DFT results

AsCd4CsP2 (P4/mmm) by HSE06 => volume 27 A^3/atom
Ca2LiNS (P4/mmm) by LAK => volume 18 A^3/atom
HfSn2 (I4/mcm) by r2SCAN => volume 26 A^3/atom
CuNbO3 (C2/m), +2% (001) biaxial strain by MACE-MPA-0+D3(BJ) (machine-learned potential) => volume 14 A^3/atom [expt.: unstrained CuNbO3 (C2/m): volume = 13.54 Å³/atom (diffraction)]